First-principles data

| crystal | space group | system | functional | remark | result | measured |
|---|---|---|---|---|---|---|
| Heusler GaNi₂Ti | Fm3̄m | - | r²SCAN | - | N(E) within ~0.2 eV of EF 0.792 states/eV per atom; mean carrier speed at the Fermi energy 3.026 10⁵ m/s | - |
| Hg2STe | R3m | on the lattice of Cd2STe | PBEsol | - | bulk modulus K 53 GPa | - |
| AlGaCu₂O₄ | P3̄m1 | under uniaxial strain of -1% in the [112̄0] direction | revTPSS | doubtful | hole eff. mass (directional harmonic avg.) 2.712 m₀ | - |
| GaIn₃P₄ | I4̄3m | - | PBEsol | - | calculated density 5.785 g/cm3; mean nearest-neighbour distance 2.532 Å; a 6.760 Å; average distance from the P site to its 2 nearest neighbors 2.584 Å | - |
| CrPd3Co2O6 | C2/m | - | PBEsol | - | average volume per atom 10.3 Å^3/atom | - |
| Ti₂ZrBa₃O₉ | Pmm2 | ε_biax = +2.4% in the (001) plane | LDA | - | electron band mass 0.70 m₀ | - |
| Sn₂CaBaO₆ | P4/mmm | using the SrCaSn₂O₆ cell parameters | PBEsol | - | calculated minimum vertical band gap 2.411 eV | - |
| ZrSiC2 | P3m1 | - | PBEsol | doubtful: the gap is so narrow that the bands may be crossed or inverted | calculated band-gap energy 0.02 eV | - |
| InAlN₂ | R3̄m | under uniaxial strain of +0.75% in the [0001] direction | PET-OMat-S (machine-learned potential) | - | E(ε) − E(0) 0.752 meV per atom; uniaxial stress (tension positive) 3.022 GPa | - |
| Ru₂YSi₂ | I4/mmm | - | MACE-MPA-0 (machine-learned potential) | - | average volume per atom 17.0 Å^3/atom | - |
| VGaRb₄F₁₂ | P3̄m1 | - | HSE06 | - | calculated minimum vertical band gap 2.787 eV | - |
| W₃Ti | C2/m | under uniaxial strain of +2% in the [010] direction | r²SCAN | - | N(E) within ~0.2 eV of EF 0.690 states/eV per atom; E(ε) − E(0) 4.565 meV per atom; uniaxial stress (tension positive) 4.728 GPa | - |
| ScY₂NaS₄ | C2/m | under uniaxial strain of -3% in the [010] direction | PET-MAD-S 1.6 (machine-learned potential) | - | average volume per atom 20.2 Å^3/atom | - |
| HfHgCu₂S₄ | I4̄2m | - | PBE | - | hole eff. mass (directional harmonic avg.) 1.125 m₀; VRH shear modulus G 16.53 GPa; VRH-averaged elastic modulus E 45.76 GPa; C11 80.65 GPa; C12 59.03 GPa | - |
| Fe₂MnSi | Fm3̄m | - | PBE | - | N(E) within ~0.2 eV of EF 0.997 states/eV per atom; mean carrier speed at the Fermi energy 1.341 10⁵ m/s; spin polarisation in the vicinity of the Fermi level 98.14 %; highest spin magnetic moment among all atomic sites 2.337 Bohr magnetons | - |
| alpha-SnCN2H5I3 | Amm2 | -1.5% uniaxial strain along [010] | HSE06@PBE | - | calculated band-gap energy 1.25 eV | - |
| Sn | Pm-3m | at 2 GPa | SCAN | - | N(E) within ~0.2 eV of EF 0.520 states/eV per atom; mean carrier speed at the Fermi energy 13.90 10⁵ m/s | - |
| antifluorite K₂S | - | - | LDA | - | lowest optical phonon frequency at Γ (imaginary shown as negative) 133.8 1/cm | - |
| PdFe₂Ti | P4mm | - | MACE-MPA-0 (machine-learned potential) | - | average volume per atom 13.7 Å^3/atom | - |
| TiZrHfN₃ | C2/m | ε_biax = +1% in the (001) plane | PBEsol | - | average volume per atom 11.0 Å^3/atom | - |
| ZrTaN₂ | P6̄ | - | RPBE | - | N(E) within ~0.4 eV of EF 0.361 states/eV per atom | - |
| InPS₄ | I4̄ | - | PET-OMAD-S+D3(BJ) (machine-learned potential) | - | average volume per atom 22.1 Å^3/atom | volume = 23.87 Å³/atom (diffraction) |
| Hg₂SeTe | R3̄m | pressurized to 1 GPa | PBE | - | relative change in volume ΔV/V0 -1.846 % | - |
| Ti₂SrBaO₆ | R3m | - | PBEsol | - | calculated minimum vertical band gap 2.077 eV | Ti2SrBaO6 (alloy, Pm-3m): smallest direct gap = 3.96 eV (film, optical transmittance) |